- ZrHfSr2O6 (space group Pmna): DFT (PBEsol) ρ 6.606 g/cm3, ⟨d_NN⟩ 2.158 Å, lattice constant a 5.778 Å, cell parameter along the b axis 8.118 Å, c-axis length 5.798 Å
- Au2Na (space group Fd-3m): DFT (PBE) ρ 11.08 g/cm3
- AlBAs2 (space group C2/m): rVV10 ρ 4.128 g/cm3, ⟨d_NN⟩ 2.118 Å, lattice constant a 12.66 Å, cell parameter along the b axis 3.671 Å, c-axis length 6.579 Å, β angle of the conventional unit cell 99.28 °
- rock-salt PbSe: DFT (r2SCAN) ρ 8.059 g/cm3, ⟨d_NN⟩ 3.089 Å, lattice constant a 6.179 Å, mean bond length between the Se site and its 6 nearest neighbours 3.089 Å [measured: density = 8.1 g/cm³ (clausthalite, cubic, single crystal), a = 6.117 Å (cubic)]
- ZrHfSi2O8 (space group P2): DFT (PBE) ρ 5.469 g/cm3, ⟨d_NN⟩ 1.834 Å, lattice constant a 5.325 Å, cell parameter along the b axis 5.384 Å, c-axis length 5.421 Å, β angle of the conventional unit cell 117.5 °
- TaSi4C5 (space group P3m1): DFT (PBEsol) ρ 5.291 g/cm3, ⟨d_NN⟩ 1.912 Å, lattice constant a 3.126 Å, c-axis length 13.10 Å, mean bond length between the Ta site and its 4 nearest neighbours 2.061 Å
- AlGaIn2S6 (space group P-6m2): DFT (PBEsol) ρ 4.175 g/cm3, ⟨d_NN⟩ 2.429 Å, lattice constant a 3.948 Å, c-axis length 15.29 Å, mean first-shell distance ⟨R⟩ for the S site 2.465 Å
- ordered Ge0.5Sn0.5N (space group R-3m): DFT (PBE) ρ 6.863 g/cm3, ⟨d_NN⟩ 2.321 Å, lattice constant a 3.325 Å, c-axis length 16.63 Å, mean bond length between the Sn site and its 6 nearest neighbours 2.269 Å
- Mn3Ge (space group Pm-3m): DFT (PBE) ρ 8.101 g/cm3, ⟨d_NN⟩ 2.582 Å, lattice constant a 3.651 Å, shortest Mn nearest-neighbor distance 2.582 Å [measured: a = 3.802 Å (powder, X-ray Rietveld refinement)]
- SnSSe (space group Cc): DFT (r2SCAN) ρ 4.140 g/cm3, ⟨d_NN⟩ 2.457 Å
- Pb3C2Ge (space group P3m1): rev-vdW-DF2 ρ 8.604 g/cm3, ⟨d_NN⟩ 2.387 Å, lattice constant a 3.940 Å, c-axis length 20.62 Å, mean first-shell distance ⟨R⟩ for the Pb site 2.365 Å
- Zr3NbO8 (space group Pmm2): DFT-LDA ρ 6.442 g/cm3, ⟨d_NN⟩ 2.060 Å, lattice constant a 3.552 Å, cell parameter along the b axis 7.095 Å, c-axis length 5.058 Å, mean bond length between the Nb site and its 8 nearest neighbours 2.160 Å
- CdSnO2 (space group P4mm): PBE+D3(BJ) ρ 6.415 g/cm3, ⟨d_NN⟩ 2.221 Å, lattice constant a 3.968 Å, mean bond length between the Cd site and its 4 nearest neighbours 2.243 Å
- Cd5S2Se2Te (space group I-4m2): DFT (PBE) ρ 5.143 g/cm3, ⟨d_NN⟩ 2.654 Å, lattice constant a 4.381 Å, c-axis length 30.67 Å, mean bond length between the Cd site and its 4 nearest neighbours 2.677 Å
- gamma-GaSe (space group R3m): PBE+D3(BJ) ρ 5.056 g/cm3, ⟨d_NN⟩ 2.460 Å, lattice constant a 3.773 Å, c-axis length 23.76 Å, shortest Ga nearest-neighbor distance 2.444 Å [measured: a = 3.747, c = 23.91 Å (γ); GaSe (phase not stated): density = 5.03 g/cm³ (298 K)]
- ordered GaP0.5As0.5 (space group P3m1): DFT (PBE) ρ 4.580 g/cm3, ⟨d_NN⟩ 2.414 Å, lattice constant a 3.965 Å, c-axis length 6.534 Å, mean bond length between the Ga site and its 4 nearest neighbours 2.436 Å
- W2TeO9 (space group Imma), Imma atomic arrangement with 67% mixed pairs: DFT (PBE) ρ 5.845 g/cm3, ⟨d_NN⟩ 1.905 Å, lattice constant a 7.650 Å, cell parameter along the b axis 12.85 Å, c-axis length 7.394 Å
- CuIn2O4 (space group I4/mmm): DFT (PBEsol) ρ 7.389 g/cm3, ⟨d_NN⟩ 2.060 Å, lattice constant a 3.793 Å, c-axis length 11.16 Å, mean bond length between the In site and its 8 nearest neighbours 2.368 Å [measured: a = 3.957, c = 12.08 Å (diffraction)]
- Ga2SbBr (space group R-3m): DFT (PBEsol) ρ 5.693 g/cm3, ⟨d_NN⟩ 2.856 Å, lattice constant a 4.145 Å, c-axis length 20.07 Å, mean bond length between the Br site and its 6 nearest neighbours 3.066 Å
- Ni2CaAs2 (space group I4/mmm): DFT (PBE) ρ 6.058 g/cm3, ⟨d_NN⟩ 2.531 Å, lattice constant a 4.103 Å, c-axis length 10.01 Å, mean bond length between the Ca site and its 16 nearest neighbours 3.212 Å [measured: a = 4.055, c = 9.921 Å (collapsed-tetragonal ThCr2Si2-type, single crystal, 300 K, single-crystal XRD)]
- ZnGeSb2 (space group R3m): DFT (PBE) ρ 5.332 g/cm3, ⟨d_NN⟩ 2.652 Å, lattice constant a 4.395 Å, c-axis length 21.31 Å, mean bond length between the Sb site and its 4 nearest neighbours 2.692 Å
- B2NP (space group P-6m2): rev-vdW-DF2 ρ 2.251 g/cm3, ⟨d_NN⟩ 1.686 Å, lattice constant a 2.919 Å, c-axis length 6.656 Å, mean bond length between the P site and its 3 nearest neighbours 1.686 Å
- Ta2O5 (space group C2/m): DFT (PBEsol) ρ 7.583 g/cm3, ⟨d_NN⟩ 1.929 Å, lattice constant a 13.01 Å, cell parameter along the b axis 3.845 Å, c-axis length 3.868 Å, β angle of the conventional unit cell 90.11 ° [measured: Ta2O5 (phase not stated): density = 8.2 g/cm³ (printed as specific gravity)]
- Cs2SnI6 (space group Fm-3m), +0.5% biaxial strain in the (110) plane: DFT (PBE) ρ 4.329 g/cm3, ⟨d_NN⟩ 3.208 Å, shortest bond length from I to its first coordination sphere 2.911 Å, d_max from I to its first coordination shell 2.913 Å, strain perpendicular to the (110) plane -0.334 %